Mo3B2 (P4/mbm) | r²SCAN | formation enthalpy -0.39 eV per atom
hexagonal ScNi3Ga2 (No. 194), -1% uniaxial deformation along [0001] | mTASK | electronic density of states near the Fermi level (within about 0.4 eV) 0.419 states/eV per atom
rhombohedral Sc3In3WO12 (No. 146) | LAK (remark: doubtful: it includes the strain energy of another functional's geometry) | formation enthalpy -2.83 eV per atom
TiMoInC (P63mc) | r²SCAN | calculated density 7.674 g cm⁻³ | ⟨dNN⟩ 2.324 Å | lattice constant a 3.104 Å | unit-cell edge length c 14.04 Å | ⟨d⟩ from the Mo site to its 3 NNs 2.128 Å
orthorhombic ZrO2 (No. 29), under biaxial strain of +3% in the (010) plane | PBEsol | average volume per atom 11.7 Å³ per atom; vs measured: unstrained ZrO2 (Pca21): volume 11.28 Å³/atom (diffraction)
Hg2PbTe3 (Cmc21) | r²SCANh | calculated smallest direct gap 1.809 eV
trigonal ScAl6BN8 (No. 156) | HSE06 | calculated smallest direct gap 4.304 eV
monoclinic ordered CuInTe1.5S0.5 (No. 5), +2.4% uniaxial deformation along [001] | HSEsol | calculated VBM–CBM gap 0.91 eV
tetragonal AlW4 (No. 87) | r²SCAN | C33 434.7 GPa | C44 163.6 GPa | Hill-averaged Poisson ratio 0.283 | polycrystalline P-wave velocity 5.271 km/s | aggregate shear-wave velocity VS 2.902 km/s | Debye temperature (elastic) 384.9 K
orthorhombic CsInCuSe2 (No. 67) | r²SCAN | electronic density of states near the Fermi level (within about 0.2 eV) 0.601 states/eV per atom
monoclinic Na2ScBiSe2S2 (No. 10), under biaxial strain of +1.5% in the (001) plane | HSE06+BSE | binding energy of the first direct exciton 0.343 eV
tetragonal CuCdGe2As4 (No. 82), under biaxial strain of -1.2% in the (001) plane | MS1 (remark: doubtful: the average over energy may be far from the value at the Fermi level itself, and can even change the other way) | electronic density of states near the Fermi level (within about 0.2 eV) 0.441 states/eV per atom
PbSb2O6 (P-31m) | LAK | effective mass of electrons 0.42 m0
rhombohedral Cu2NbVO6 (No. 146), -3% uniaxial deformation along [0001] | EV93 (remark: doubtful) | hole effective mass (harmonic mean over directions) 3.147 m0
V11Ir (Immm) | PET-OMat-S (machine-learned potential) | GH 44.56 GPa | Hill-averaged Young's modulus 124.0 GPa | Hill-averaged Poisson ratio 0.392 | polycrystalline P-wave velocity 5.678 km/s | aggregate shear-wave velocity VS 2.398 km/s | Debye temperature (elastic) 339.5 K
Nb2MoSe4Te2 (P3m1) | PBEsol+DMFT | largest local d moment surviving at long times in the paramagnet 0.299 μ_B | largest instantaneous d-electron local moment 1.776 μ_B | quasiparticle mass enhancement 1.213